BaPb2F5I [P4/nmm], Al_Pb (4-fold site), 1-in-8 replacement by HSE06 hybrid DFT -> calculated widest band gap in the vicinity of the Fermi level 3.380 eV, calculated HOMO-LUMO gap 0.000 eV
Ba2Ca2As2O [I4/mmm], neutral As vacancy, 35-atom cell by r2SCAN meta-GGA -> calculated widest band gap in the vicinity of the Fermi level 0.648 eV, calculated HOMO-LUMO gap 0.000 eV
CaSnO3 (calcium stannate) [Pnma] by HSE06 hybrid DFT -> calculated widest band gap in the vicinity of the Fermi level 4.229 eV, calculated HOMO-LUMO gap 4.229 eV; vs expt.: band gap 4.4 eV (powder, diffuse reflectance)
Sb2Se3 (antimony triselenide), Te_Se (site 1 of 2) in a sheet, 1-in-18 replacement by DFT (PBEsol) -> calculated widest band gap in the vicinity of the Fermi level 0.994 eV, calculated HOMO-LUMO gap 0.994 eV
Sc5In2AlN8 [C222], Vac_Sc (q = 0) (site 1 of 4), supercell size: 48 atoms by HSE06 hybrid DFT (remark: doubtful: the run may have ended in a false, metastable or unconverged electronic or spin state) -> calculated widest band gap in the vicinity of the Fermi level 2.352 eV, calculated HOMO-LUMO gap 0.000 eV, total spin magnetic moment of the cell 0.250 μB, largest local magnetic moment (spin contribution) 0.128 μB
Ag5F3Br2 [C2/m] by r2SCAN meta-GGA -> calculated widest band gap in the vicinity of the Fermi level 0.551 eV, calculated HOMO-LUMO gap 0.551 eV
CaGeO3 wollastonite [P-1] by OFR2 -> calculated widest band gap in the vicinity of the Fermi level 3.676 eV, calculated HOMO-LUMO gap 3.676 eV
Cs2NaFeCl6 [I4/mmm], Br substituting for Cl, 1 in 18 by DFT (PBEsol) -> calculated widest band gap in the vicinity of the Fermi level 0.518 eV, calculated HOMO-LUMO gap 0.518 eV; vs expt.: Cs2NaFeCl6 (Fm-3m): optical gap 2.48 eV (at 90 K, by optical absorption, on a single crystal)
CdHgC4N4S4 [I-4], P substituting for S, 12.5% P by HSE06 hybrid DFT (remark: doubtful) -> calculated widest band gap in the vicinity of the Fermi level 1.819 eV; vs expt.: undoped CdHgC4N4S4 (I-4): band gap 3.27 eV
Ba2InSbSe5 [P21], Al_In, with 25% aluminum by optB86b-vdW -> calculated widest band gap in the vicinity of the Fermi level 0.767 eV, calculated HOMO-LUMO gap 0.767 eV; vs expt.: undoped Ba2InSbSe5 (orthorhombic): band gap 1.92 eV
HfTi2VO8 [Cm], Va_O (q = 0) (site 3 of 8), supercell size: 36 atoms by SOGGA11 (remark: doubtful) -> calculated widest band gap in the vicinity of the Fermi level 2.666 eV
K3Ni2F7 [I4/mmm], neutral F vacancy (site 1 of 3), 24-atom cell by DD-r2SCANH (remark: not the ground state) -> calculated widest band gap in the vicinity of the Fermi level 4.471 eV, calculated HOMO-LUMO gap 3.607 eV, total spin magnetic moment of the cell 7 μB, largest local magnetic moment (spin contribution) 1.859 μB
NaCaCoH6 [F-43m], Vac_Na (q = 0), supercell size: 36 atoms by r2SCAN meta-GGA -> calculated widest band gap in the vicinity of the Fermi level 2.157 eV, calculated HOMO-LUMO gap 0.000 eV
KH4F5 [C2/c], Tl_K, 1-in-4 replacement by r2SCAN+SOC -> calculated widest band gap in the vicinity of the Fermi level 6.251 eV, calculated HOMO-LUMO gap 6.251 eV
Ca2AsH [Cmcm], H_i (q = 0), supercell size: 32 atoms by SCAN+rVV10 -> calculated widest band gap in the vicinity of the Fermi level 1.666 eV, calculated HOMO-LUMO gap 0.000 eV
pyrite-type platinum pernitride, Ru_Pt, 1-in-8 replacement by PBE0 (remark: doubtful: the run may have ended in a false, metastable or unconverged electronic or spin state) -> calculated widest band gap in the vicinity of the Fermi level 1.361 eV, calculated HOMO-LUMO gap 0.000 eV, total spin magnetic moment of the cell 0.250 μB, largest local magnetic moment (spin contribution) 0.015 μB
RbCu2VS4 [Ama2], P_S (next to 2 Cu and 1 V), 1-in-16 replacement by M08-HX (remark: doubtful) -> calculated widest band gap in the vicinity of the Fermi level 3.069 eV; vs expt.: undoped RbCu2VS4 (Ama2): band gap 1.45 eV (optical measurement)
InGaAl3As5 [Cm], Vac_As (q = 0) (site 4 of 5), supercell size: 30 atoms by HSE06 hybrid DFT (remark: doubtful: a missing or small moment may come from starting with too little spin, or none) -> calculated widest band gap in the vicinity of the Fermi level 0.838 eV, total spin magnetic moment of the cell 0.000 μB, largest local magnetic moment (spin contribution) 0.000 μB
Ta2RuNiSn2 [I-42d] by HSE06 hybrid DFT -> calculated widest band gap in the vicinity of the Fermi level 0.641 eV, calculated HOMO-LUMO gap 0.641 eV
Ag2Al2Se3Te [C2] by B1WC -> calculated widest band gap in the vicinity of the Fermi level 2.089 eV, calculated HOMO-LUMO gap 2.089 eV
ordered Ge0.125Si0.875 [Pmn21] by TASK -> calculated widest band gap in the vicinity of the Fermi level 0.953 eV, calculated HOMO-LUMO gap 0.953 eV
ordered Sr0.75Ca0.25O [Pm-3m], H_O (next to 2 Ca and 4 Sr), 1-in-16 replacement by HSE06 hybrid DFT -> calculated widest band gap in the vicinity of the Fermi level 4.732 eV, calculated HOMO-LUMO gap 0.000 eV
Li17CoO18 [R3m], dopants far apart by HSE06 hybrid DFT (remark: doubtful: two programs disagree under PBEsol) -> calculated widest band gap in the vicinity of the Fermi level 1.369 eV, largest local magnetic moment (spin contribution) 3.169 μB, pair interaction energy (negative = attractive) -3.001 eV
WSTe [Cm] by HSE06 hybrid DFT -> calculated widest band gap in the vicinity of the Fermi level 0.867 eV, calculated HOMO-LUMO gap 0.867 eV
double perovskite strontium aluminum niobate, Sc_Nb, 1-in-4 replacement by HSE06 hybrid DFT -> calculated widest band gap in the vicinity of the Fermi level 4.084 eV, calculated HOMO-LUMO gap 0.000 eV
SiO2 [P1] by evGW0@r2SCAN -> calculated widest band gap in the vicinity of the Fermi level 9.507 eV, calculated HOMO-LUMO gap 9.507 eV; vs expt.: SiO2 (amorphous, fused silica): band gap 8.9 eV
MgZnSSe [Cm] by DD-r2SCANH -> calculated widest band gap in the vicinity of the Fermi level 3.766 eV, calculated HOMO-LUMO gap 3.766 eV
MgCd2Te3 [P3m1], Cl_Te (site 3 of 6), 1-in-18 replacement by HSE06 hybrid DFT -> calculated widest band gap in the vicinity of the Fermi level 1.419 eV, calculated HOMO-LUMO gap 0.000 eV
SbAs3Te6 [P21/m], Si substituting for Sb, 1 in 4 by HSE06+D3(BJ) -> calculated widest band gap in the vicinity of the Fermi level 0.482 eV, calculated HOMO-LUMO gap 0.000 eV
ordered Mg0.5Zn0.5Se [Cm], Vac_Zn (q = 0) (site 3 of 3), supercell size: 24 atoms by HSE06 hybrid DFT -> calculated widest band gap in the vicinity of the Fermi level 1.947 eV, calculated HOMO-LUMO gap 0.154 eV, total spin magnetic moment of the cell 2 μB, largest local magnetic moment (spin contribution) 0.366 μB
tetragonal lead(II) oxide, Ag_Pb, with 25% silver by HSE06+D3(BJ) -> calculated widest band gap in the vicinity of the Fermi level 0.912 eV, calculated HOMO-LUMO gap 0.000 eV; vs expt.: undoped PbO (tetragonal, P4/nmm): band gap 1.9 eV (indirect)
MgCd2Zn4O7 [Cm] by DSH -> calculated widest band gap in the vicinity of the Fermi level 3.092 eV, calculated HOMO-LUMO gap 3.092 eV